Benchmark for YPtIn (P-62m)

### Lattice constant a
| source | value | notes |
|---|---|---|
| lab | 7.583 Å | - |
| DFT-r2SCAN | 7.644 Å | calculated |

### Band gap
| source | value | notes |
|---|---|---|
| lab | 0 eV | a metal, no gap |
| DFT-PBEsol | 0.00 eV | calculated |
| DFT-r2SCAN | 0.00 eV | calculated |
| DFT (LDA) | 0.00 eV | calculated |
| LAK | 0.00 eV | calculated |
| WC | 0.00 eV | calculated |

### Lattice constant c
| source | value | notes |
|---|---|---|
| lab | 3.846 Å | - |
| DFT-r2SCAN | 3.861 Å | calculated |